Pt2GaSi [Pmn21], (101) surface, sites: 2 by RPA, on RPBE's structures -> adsorption energy of H in the RPA -0.67 eV, adsorption energy of CO in the RPA -0.21 eV, adsorption energy of H less that of CO in the RPA -0.45 eV
Li6MgTe4 [P63mc, No. 186] by DFT-r2SCAN -> shear modulus 5 GPa, Young's modulus 14 GPa
Li3BiZn2O6 [C2/m, No. 12], (11-1) surface by r2SCAN+rVV10 -> surface energy 0.97 J/m2
lanthanum scandate [R-3c, No. 167] by r2SCAN+U -> density 5.79 g/cm³, energy above competing phases 22 meV/atom; vs measured: LaScO3 (perovskite, Pnma): density 5.786 g/cm³ (from unit-cell volume)
In2Ga2V2O11 [P321, No. 150] by r2SCAN+rVV10 -> bulk modulus 72 GPa
Zr3Sn [Cmcm, No. 63] by DFT-r2SCAN -> formation energy -0.38 eV/atom
K2HfGeO5 [P4/nmm] by DFT-r2SCAN -> shear modulus 40 GPa, Young's modulus 103 GPa
Cs2BiF7 [Fmm2] by r2SCAN+rVV10 -> volume 23.3 Å³/atom
In5Os(BO3)6 [P321, No. 150] by DFT-r2SCAN -> calculated band gap 0.78 eV
Li2CaPN3 [C2/c, No. 15] by DFT-r2SCAN -> calculated band gap 3.44 eV
LaPt2Au3 [Imm2], (011) surface by DFT (LDA) -> surface energy 1.51 J/m2
B4As4S7 [P-1] by r2SCAN+rVV10 -> density 3.13 g/cm³, energy above competing phases 42 meV/atom, cohesive energy 4.24 eV/atom
Ba2ZrTiS6 [Pc, No. 7] by DFT-r2SCAN -> formation energy -2.02 eV/atom
Ac5Sb4F3 [P-1, No. 2] by r2SCAN+rVV10 -> calculated least direct gap 0.40 eV
strontium nitride chloride [R-3m, No. 166] by r2SCAN+rVV10 -> formation energy -1.75 eV/atom
Rb2In3Re5O20 [I-4, No. 82] by DFT-r2SCAN -> density 5.41 g/cm³, energy above competing phases 117 meV/atom, cohesive energy 5.21 eV/atom
Ni7ZnP2 [I4/mmm, No. 139] by DFT-r2SCAN -> volume 11.4 Å³/atom
CaPb2MgTe2O12 [I41md, No. 109], (110) surface by r2SCAN+rVV10 -> semilocal electron affinity 7.14 eV, semilocal ionisation energy 7.94 eV
ZnMnO2 [Pna21] by DFT-r2SCAN -> volume 12.4 Å³/atom
MnP-type rhodium monoarsenide by DFT-HSE06 -> volume 15.3 Å³/atom; vs measured: volume 15.09 Å³/atom (diffraction)
copper aluminum ditelluride [Pna21, No. 33] by DFT-HSE06 -> calculated least direct gap 2.28 eV, calculated band gap with spin-orbit coupling 1.92 eV; vs measured: CuAlTe2 (chalcopyrite, I-42d): band gap 2.06 eV (300 K)
Bi2O2(SO4) [C2/c], (001) surface by DFT-r2SCAN -> surface energy 0.44 J/m2
MgCd7Zn24Te31S [R3m, No. 160] by HSEsol -> density 5.69 g/cm³, energy above competing phases 21 meV/atom
YThBeAl2Si3 [P63mc, No. 186], (0001) surface by DFT-r2SCAN (remark: on the second side of (0001), next to Al) -> barrier to splitting gaseous H2 in r2SCAN 0.81 eV, transition-state energy for splitting H2 in r2SCAN 0.81 eV, energy of H2's fragments side by side in r2SCAN -0.44 eV
gadolinium nickelate [Pnma, No. 62] by DFT-r2SCAN -> bulk modulus 191 GPa
Ti2W3N5 [Cm, No. 8] by DFT-HSE06 -> calculated band gap 0.00 eV
B1 zinc oxide by the study of doping limits (r2SCAN, against HSE06's band edges) -> p-type doping limit above the valence-band top 0.71 eV, n-type doping limit below the conduction-band bottom -0.46 eV
NdZnPO [R-3m, No. 166] by DFT-r2SCAN -> volume 17.8 Å³/atom
Zr4Fe6CoAl [P-3m1, No. 164] by DFT-r2SCAN -> density 7.24 g/cm³, energy above competing phases 22 meV/atom, cohesive energy 5.18 eV/atom, states at Fermi level 0.64 per eV per atom
Ga2SiO3 [P4/n, No. 85] by DFT-r2SCAN -> volume 17.2 Å³/atom
K3Sr16Sm5As2S22 [C2/m, No. 12] by r2SCAN+rVV10 -> volume 26.9 Å³/atom
Tl2Sr3Mn4O12 [C2/m, No. 12] by DFT-r2SCAN -> formation energy -2.21 eV/atom